DFT results

Formula; Space group; Case; Functional; Remark; Result; measured
Ir₃Zn; R3̄m, No. 166; -; DFT (PBEsol); -; "shear modulus μ 133 GPa; Young's modulus 349 GPa"; -
Gd2Mo3O12; P-421m; -; r2SCAN meta-GGA; -; volume per atom 17.4 Å³/atom; Gd2Mo3O12 (C2/c): volume 13.74 Å³/atom (300 K, diffraction)
monoclinic InGaO₃; -; -; NEVPT2; -; "Cr³⁺ ⁴T2 band energy 1.93 eV; E(⁴T_1(F)) of Cr³⁺ 2.94 eV"; -
WMn₁₆Rh₁₅Si₁₆; Cm, No. 8; -; r2SCAN meta-GGA; -; "shear modulus μ 72 GPa; Young's modulus 187 GPa"; -
LiLa(CN₂)₂; P2₁/m, No. 11; -; r²SCAN+rVV10; -; "elongation of the Wulff polyhedron 1.04; flatness of the equilibrium crystal shape 1.14; proportion of the equilibrium particle surface occupied by the dominant facet type 34 %; mean surface energy of the equilibrium morphology 0.70 J/m²; formation energy E_f of 5 nm NPs -0.836 eV per atom; sphericity (Wulff construction) 0.884"; -
CdZn4S5; I-4; (312) surface; HSE06, as a correction to r²SCAN+rVV10; -; "ionization energy I from DFT-HSE06 6.75 eV; HSE06 electron affinity of the most stable surface 3.66 eV"; -
Nb₅Ga₃B; P6₃/mcm, No. 193; -; r2SCAN meta-GGA; -; net magnetic moment μ 0.00 μ_B/atom; -
Zn2GeSiN4; P21; -; G0W0 with the Wannier-Mott model (from r²SCAN); with the binding by the Wannier-Mott model; "calculated G0W0+BSE optical gap 4.35 eV; lowest zero-momentum exciton energy EX (G0W0/BSE) 4.35 eV"; -
Y₂CuSi; Amm2, No. 38; -; DFT-LDA; -; net magnetic moment μ 0.00 μ_B/atom; -
TiMoS₃; P2₁/m, No. 11; -; r2SCAN meta-GGA; -; volume per atom 17.0 Å³/atom; -
ZnMoN₂; P6₃mc, No. 186; point defect Cᵢ; r2SCAN meta-GGA; -; "C binding energy (one added atom) -3.68 eV; partial atomic volume of a single added C atom 10.4 Å3; C-induced change in net cell magnetic moment (one atom added) 1.19 Bohr magnetons"; -
InAsSe(001) surface; Pnma, No. 62; -; RPBE; -; RPBE ΔE_ads(*H) 1.01 eV; -